[DFT-PBEsol] InBAl4N6 in Cm: crystal density = 4.241 g/cm³, avg. NN distance rNN = 1.799 Å, lattice parameter a = 11.52 Å, unit cell dimension b = 3.082 Å, c-axis lattice parameter = 7.239 Å, lattice angle β of the conventional cell = 104.6 degrees
[PBE+D3(BJ)] VSnSe4 in P3m1, -3% biaxial strain in the (0001) plane, other dimensions held: magnetization M = 0.18 μ_B/atom
[DFT-PBEsol] Pb₂TiSnO₆ (lead titanium tin oxide) in Pmm2, (001) in-plane biaxial strain of -2.4% (remark: doubtful): distance from oxygen to the furthest atom in its first coordination sphere = 2.423 Å
[DFT (r2SCAN)] Sr₃ZrHf₂O₉ (strontium zirconium hafnium oxide) in P4/mmm, (110) in-plane biaxial strain of -2.25%: lattice parameter a = 4.108 Å, c-axis lattice parameter = 12.09 Å, crystal density = 6.968 g/cm³, avg. NN distance rNN = 2.195 Å, shortest center-to-vertex distance in the Sr coordination polyhedron = 2.848 Å, distance from strontium to the furthest atom in its first coordination sphere = 2.960 Å
[r²SCAN+SOC] CuAu-ordered Ga2SbAs in P-4m2, +1% biaxial strain in the (001) plane, other dimensions held: strain energy Es = 2.236 meV atom⁻¹, average in-plane stress (tensile positive) = 1.327 GPa
[BLYP] alpha-Li₃N, uniaxial strain ∥ [0001]: +0.5%: strain energy Es = 0.114 meV atom⁻¹, σ (uniaxial, tension positive) = 0.729 GPa
[DFT-PBE] orthorhombic PtSi in Pnma, -1.2% biaxial strain in the (001) plane: distance from silicon to the furthest atom in its first coordination sphere = 2.859 Å, relative change in the (001) interplanar spacing = 1.181 %
[rev-vdW-DF2] PbGe7 in Amm2: bulk modulus K = 52 GPa
[DFT-PBEsol] intermetallic Fe₃CoPdNi in Cm: lattice parameter a = 7.982 Å, unit cell dimension b = 3.606 Å, c-axis lattice parameter = 5.086 Å, crystal density = 9.319 g/cm³, avg. NN distance rNN = 2.478 Å, lattice angle β of the conventional cell = 107.6 degrees
[DFT (LDA)] VS₂ (vanadium sulfide) in P-3m1, (0001) in-plane biaxial strain of +2.4% (remark: doubtful: it includes the strain energy of another functional's geometry): strain energy Es = 23.89 meV atom⁻¹
[DFT-PBEsol] K2NiF4-type Sr₂SnO₄ in I4/mmm, (001) in-plane biaxial strain of +1%: computed band gap = 2.69 eV [experimental value: unstrained Sr2SnO4 (Cmce): optical gap 4.6 eV (roughly, at an unstated temperature, by optical absorption)]
[revPBE] zinc-blende SiGe in F-43m (remark: doubtful: it includes the strain energy of another functional's geometry): total energy with respect to the P3m1 structure = -4.80 meV atom⁻¹